{"formula": "Mg3Rh2Au", "sg": "Cmmm, #65", "xc": "DFT-PBEsol", "remark": "without LO-TO splitting", "top optical phonon [cm⁻¹]": 316}
{"formula": "SrAg6F8", "sg": "R-3, #148", "xc": "DFT-r2SCAN", "remark": "without LO-TO splitting", "top optical phonon [cm⁻¹]": 366}
{"formula": "Ti2CuAg3", "sg": "P-6m2, #187", "case": "(11-20)-plane biaxial strain: -0.75%", "xc": "EAM (force field)", "remark": "without LO-TO splitting", "top optical phonon [cm⁻¹]": 306}
{"formula": "ZrWMoN2", "sg": "Cc, #9", "xc": "MACE-MPA-0 (machine-learned potential)", "remark": "without LO-TO splitting", "top optical phonon [cm⁻¹]": 436}
{"formula": "L12 Ni3Sn", "sg": "Pm-3m, #221", "xc": "DFT-HSE06", "remark": "without LO-TO splitting", "top optical phonon [cm⁻¹]": 257}
{"formula": "CsKScBiTe4", "sg": "P2/m, #10", "xc": "DFT-r2SCAN", "remark": "without LO-TO splitting", "top optical phonon [cm⁻¹]": 204}
{"formula": "Ca2Cu2AsSb", "sg": "P-6m2, #187", "case": "(10-10)-plane biaxial strain: -2.4%", "xc": "DFT-PBEsol", "remark": "without LO-TO splitting", "top optical phonon [cm⁻¹]": 252}
{"formula": "HgZn3STe3", "sg": "R3m, #160", "case": "cell parameters taken from HgCd3STe3", "xc": "DFT-PBEsol", "remark": "without LO-TO splitting", "top optical phonon [cm⁻¹]": 257}
{"formula": "Nb3Mo3RuCu", "sg": "Pmm2, #25", "xc": "PET-OMat-S (machine-learned potential)", "remark": "without LO-TO splitting", "top optical phonon [cm⁻¹]": 306}
{"formula": "HfPd2In", "sg": "Fm-3m, #225", "xc": "DFT-HSE06", "remark": "without LO-TO splitting", "top optical phonon [cm⁻¹]": 152}
{"formula": "TiRhAg2", "sg": "I4/mmm, #139", "xc": "DFT-PBEsol", "remark": "without LO-TO splitting", "top optical phonon [cm⁻¹]": 232}
{"formula": "Ga2Al2PN3", "sg": "P3m1, #156", "xc": "DFT-PBEsol", "remark": "without LO-TO splitting", "top optical phonon [cm⁻¹]": 697}
{"formula": "FeB-type titanium monosilicide", "xc": "SevenNet-l3i5 (machine-learned potential)", "remark": "without LO-TO splitting", "top optical phonon [cm⁻¹]": 438}
{"formula": "ScNbRu4", "sg": "F-43m", "case": "on the lattice of ScNbCo4", "xc": "PET-OMat-S (machine-learned potential)", "remark": "without LO-TO splitting", "top optical phonon [cm⁻¹]": 475}
{"formula": "ordered Sn0.25Si0.75", "sg": "Cmcm, #63", "xc": "DFT-r2SCAN", "remark": "without LO-TO splitting", "top optical phonon [cm⁻¹]": 477}
{"formula": "Pd5Sn", "sg": "C2, #5", "case": "cell parameters taken from Ag5Sn", "xc": "DFT-PBEsol", "remark": "without LO-TO splitting", "top optical phonon [cm⁻¹]": 143}
{"formula": "InGa2SbN4", "sg": "R3m", "xc": "DFT-HSE06", "remark": "without LO-TO splitting", "top optical phonon [cm⁻¹]": 669}
{"formula": "Cd7S4TeSe2", "sg": "Cm, #8", "xc": "Stillinger-Weber (force field)", "remark": "without LO-TO splitting", "top optical phonon [cm⁻¹]": 370}
{"formula": "V3Cr2W7", "sg": "Immm", "case": "+3.6% biaxial strain in the (100) plane, other dimensions held", "xc": "PET-OMAD-S (machine-learned potential)", "remark": "without LO-TO splitting", "top optical phonon [cm⁻¹]": 267}
{"formula": "MnGa2", "sg": "P4/mmm, #123", "xc": "DFT-r2SCAN", "remark": "without LO-TO splitting", "top optical phonon [cm⁻¹]": 297}
{"formula": "dithallium sulfide (Tl2S)", "sg": "P-3m1, #164", "xc": "optB86b-vdW", "remark": "doubtful: it relaxed to a cell whose proportions differ from the given one's by over 8%; without LO-TO splitting", "top optical phonon [cm⁻¹]": 167}
{"formula": "NaScS2", "sg": "R-3m, #166", "xc": "DFT-PBEsol", "remark": "without LO-TO splitting", "top optical phonon [cm⁻¹]": 340}
{"formula": "dimagnesium silicide (Mg2Si)", "sg": "Fm-3m, #225", "case": "under an applied pressure of 3 GPa", "xc": "DFT-PBEsol", "remark": "without LO-TO splitting", "top optical phonon [cm⁻¹]": 307, "observed": "Mg2Si (Fm-3m) at ambient pressure: highest zone-centre phonon 267 cm⁻¹ (at 300 K)"}
{"formula": "Sb2SnSe5", "sg": "P1, #1", "case": "(001)-plane biaxial strain: -1.6%", "xc": "SevenNet-l3i5+D3(BJ) (machine-learned potential)", "remark": "without LO-TO splitting", "top optical phonon [cm⁻¹]": 234}